Calculated properties

Within mBJ, Cl_O in ilmenite-type lithium metaarsenate (R3̄) (sublattice concentration 1/24) (remark: doubtful: the cells may differ in a second way, such as a distortion that only some of them made, so their differences needn't come from the stated change) is found to have a computed widest gap near the Fermi level of 2.900 eV and a computed gap between filled and empty levels of 1.363 eV.

Within HSE06, MgO (F-43m) is found to have a computed widest gap near the Fermi level of 5.289 eV and a computed gap between filled and empty levels of 5.289 eV. In experiments on MgO (Fm-3m), the band gap is 7.8 eV.

Ga_Si (site 1 of 3) in 6H-silicon carbide (4.17% Ga substitution) was studied in PBE+D3, where its computed widest gap near the Fermi level equals 1.748 eV and its computed gap between filled and empty levels equals 0.000 eV. Experiment gives undoped SiC (6H, P63mc) a band gap of 3.0 eV (300 K).

Within optB88-vdW, v_O⁰ in argentous oxide (Ag₂O) (P4₂/nnm) (24-atom simulation cell, +1.5% equibiaxial strain parallel to (001)) is found to have a computed widest gap near the Fermi level of 0.841 eV and a computed gap between filled and empty levels of 0.841 eV. As measured, undoped Ag2O (Pn-3m) has a band gap of 1.2 eV.

Within r²SCAN, Pb3Se2Te (P-3m1) (under -1.5% of biaxial strain in the (0001) plane ({111} on the underlying cubic axes)) is found to have a computed widest gap near the Fermi level of 0.362 eV and a computed gap between filled and empty levels of 0.362 eV.

Within r²SCAN, B4 magnesium sulphide (with +1.6% equibiaxial strain applied parallel to (0001)) is found to have a computed widest gap near the Fermi level of 3.941 eV and a computed gap between filled and empty levels of 3.941 eV.

Within PBE0, Al_Ni in nickel monoxide (NiO) (R3̄m) (sublattice concentration 1/14) (remark: doubtful: the moment doesn't fit the electron count, so bands are partly filled on this k-mesh) is found to have a computed widest gap near the Fermi level of 4.350 eV, a computed gap between filled and empty levels of 0.000 eV, a net spin moment of the cell of 1.75 μB and a largest spin moment on one atom of 1.629 μB. When undoped NiO (R-3m) is measured, the band gap is 4.0 eV (powder, O K-edge x-ray emission and absorption).

Within HSE06@PBE, v_O⁰ (next to 3 Mg and 1 Pb) in Mg₄O₈PbSn (F4̄3m) (28-atom supercell) is found to have a computed widest gap near the Fermi level of 1.824 eV and a computed gap between filled and empty levels of 1.824 eV.

Within HSEsol, Cuᵢ⁰ in LaO₈Ta₂Y (C2) (24-atom supercell) is found to have a computed widest gap near the Fermi level of 2.768 eV, a computed gap between filled and empty levels of 0.721 eV, a net spin moment of the cell of 0.999 μB and a largest spin moment on one atom of 0.158 μB.

Within HSE06, v_Sc⁰ in InN₅Sc₂Y₂ (R3̄m) (30-atom supercell) (remark: doubtful: the moment doesn't fit the electron count, so bands are partly filled on this k-mesh) is found to have a computed widest gap near the Fermi level of 1.730 eV, a computed gap between filled and empty levels of 0.000 eV, a net spin moment of the cell of 2.555 μB and a largest spin moment on one atom of 0.376 μB.

Within HSE06, v_Ga⁰ in normal spinel cobalt gallate (28-atom supercell) (remark: doubtful) is found to have a computed widest gap near the Fermi level of 0.975 eV, a net spin moment of the cell of 0.000 μB and a largest spin moment on one atom of 3.057 μB. When undoped CoGa2O4 (spinel, Fd-3m) is measured, the optical gap is 3.55 eV (single crystal, ellipsometry).

Within GGA-PBEsol, v_Al⁰ (site 1 of 5) in Al₅InN₆ (Cm) (36-atom supercell) is found to have a computed widest gap near the Fermi level of 2.031 eV and a computed gap between filled and empty levels of 0.017 eV.

Within GGA-PBE, AlMgO₄Sc (R3m) (biaxially strained by +0.5% in the ordered crystal's own (0001) plane) is found to have a computed widest gap near the Fermi level of 4.165 eV and a computed gap between filled and empty levels of 4.165 eV.

Al₂Ga₃InN₆ (P3m1) was studied in PBE0@PBE, where its computed widest gap near the Fermi level equals 2.877 eV and its computed gap between filled and empty levels equals 2.877 eV.

Within r²SCAN, Cu_Ni in Na₂NiO₂ (C2/m) (sublattice concentration 1/7) is found to have a computed widest gap near the Fermi level of 1.025 eV and a computed gap between filled and empty levels of 1.025 eV.

Se_Sb in Al₄AsP₂Sb (R3m) (sublattice concentration 1/4) was studied in PBE0, where its computed widest gap near the Fermi level equals 1.253 eV and its computed gap between filled and empty levels equals 0.000 eV.

θ-aluminium oxide (C2/m) was studied in GGA-PBEsol, where its computed widest gap near the Fermi level equals 4.517 eV and its computed gap between filled and empty levels equals 4.517 eV. Measurements on Al2O3 (C2/m) find a band gap of 7.4 eV (θ).

K_Ba in Ba₂H₃NO₆ (P6̄2m) (sublattice concentration 1/4) was studied in MS2, where its computed widest gap near the Fermi level equals 3.126 eV and its computed gap between filled and empty levels equals 0.000 eV.

Within rev-vdW-DF2, P_Te (next to 3 Bi and 3 Sn) in BiSbSnTe₄ (R3m) (sublattice concentration 1/16) is found to have a computed widest gap near the Fermi level of 0.219 eV and a computed gap between filled and empty levels of 0.000 eV.

Within HSE06@PBE, GeO₆Si₂ (C2) is found to have a computed widest gap near the Fermi level of 6.477 eV and a computed gap between filled and empty levels of 6.477 eV.

magnesium metasilicate (MgSiO₃) (C2/m) was studied in mBJ, where its computed widest gap near the Fermi level equals 6.378 eV and its computed gap between filled and empty levels equals 6.378 eV. In experiments on MgSiO3 (enstatite, Pbca), the band gap is 8.8 eV (300 K, normal-incidence specular reflectance).

C₅Si₄Sn (R3m) was studied in GFN1-xTB (tight binding), where its computed widest gap near the Fermi level equals 1.972 eV and its computed gap between filled and empty levels equals 1.972 eV.

Within PBEsol0, rosiaite-type lead metaantimonate is found to have a computed widest gap near the Fermi level of 3.740 eV and a computed gap between filled and empty levels of 3.740 eV. As measured, PbSb2O6 (P-31m) has an optical gap of 3.54 eV (taking the edge as indirect, at an unstated temperature, by diffuse reflectance, on a powder).

Within GGA-PBEsol, Al_Si (site 2 of 2) in GeO₈Si₃ (C2) (sublattice concentration 1/6) is found to have a computed widest gap near the Fermi level of 4.365 eV and a computed gap between filled and empty levels of 0.028 eV.